{"compound": "Co2B", "space_group": "I4/mcm", "system": "at 2.5 GPa", "method": "r2SCAN", "V/N [Å3/atom]": 9, "measured": "Co2B (I4/mcm) at ambient pressure: volume 8.85 Å³/atom (diffraction)"}
{"compound": "C3H20N4Se10", "space_group": "Fmm2, No. 42", "system": "at the lattice parameters of C3H20N4S10", "method": "LDA", "effective mass of electrons [mₑ]": 0.92}
{"compound": "GaPdCa", "space_group": "P2_1/c, No. 14", "system": "(100) biaxial strain, ε = +3%", "method": "r2SCAN", "maximum first-shell bond length around gallium [Å]": 2.816, "out-of-plane strain normal to (100) [%]": -2.836}
{"compound": "SnIn2ZnP4", "space_group": "Amm2, No. 38", "method": "PET-OMat-S (machine-learned potential)", "total energy with respect to the I-42m-ordered phase [meV per atom]": 22.37}
{"compound": "Fe2LaSi2N", "space_group": "Cmmm, No. 65", "method": "r2SCAN", "remark": "not the ground state", "magnetic moment [μB per atom]": 0.0}
{"compound": "Cs2TlScCl6", "space_group": "P4/mmm", "method": "PBEsol", "heat of formation [eV/atom]": -1.8}
{"compound": "Ni3Fe", "space_group": "I4/mmm", "method": "optB86b-vdW", "V/N [Å3/atom]": 11, "measured": "Ni3Fe (Pm-3m): volume 11.14 Å³/atom (diffraction)"}
{"compound": "ScAs", "space_group": "P6_3/mmc, No. 194", "method": "PET-OMat-S (machine-learned potential)", "elastic constant C44 [GPa]": 64.58, "Poisson's ratio from the Hill-averaged bulk and shear moduli": 0.230, "polycrystalline longitudinal sound velocity [km s⁻¹]": 5.748, "transverse acoustic velocity v_T in polycrystalline form [km s⁻¹]": 3.405, "elastic-constant Debye temperature T_D [K]": 404.8}
{"compound": "AlCo3Mn2", "space_group": "Cmmm, No. 65", "system": "uniaxial [001] strain of +1%", "method": "optPBE-vdW", "magnetic moment [μB per atom]": 1.3}
{"compound": "B2 RuV", "method": "HSE06", "V/N [Å3/atom]": 13, "measured": "volume 13.50 Å³/atom (diffraction)"}
{"compound": "ZrS3", "space_group": "Cmcm, No. 63", "system": "at 1.5 GPa", "method": "GFN1-xTB (tight binding)", "remark": "doubtful: it relaxed to a cell whose proportions differ from the given one's by over 8%", "calculated E_g [eV]": 0.8, "measured": "ZrS3 (ZrSe3 type, P21/m) at ambient pressure: optical gap 2.2 eV (optical absorption)"}
{"compound": "TiCl2", "space_group": "Fmm2", "system": "-0.5% biaxial strain in the (010) plane", "method": "r2SCAN+D3(BJ)", "remark": "doubtful", "effective mass of electrons [mₑ]": 1.12}
{"compound": "RuTiCa4O8", "space_group": "Cmmm, No. 65", "method": "r2SCAN", "density of electronic states g(E) within roughly 0.4 eV on either side of the Fermi level [states/eV per atom]": 0.203, "spin polarisation near the Fermi level [%]": -98.98, "largest local magnetic moment (spin contribution) [Bohr magnetons]": 1.423}
{"compound": "Sn4CdZnSr4O2S12", "space_group": "P-4, No. 81", "system": "at the lattice parameters of Sr4ZnCdGe4O2S12", "method": "r2SCAN+rVV10", "remark": "doubtful", "hole effective mass m_h* harmonically averaged over directions [mₑ]": 0.608}
{"compound": "4H-Ge", "system": "shear strain of +3% between the [0001] and [11-20] directions", "method": "optB88-vdW", "elastic strain energy [meV per atom]": 2.390, "tangential stress [GPa]": 1.071}
{"compound": "Ba3V2O8", "space_group": "R-3m", "system": "+1% uniaxial strain along [1-100], other dimensions held", "method": "r2SCAN", "mean distance to the closest neighbouring atom [Å]": 1.933, "d_min(V–first shell) [Å]": 1.704, "maximum first-shell bond length around vanadium [Å]": 1.724}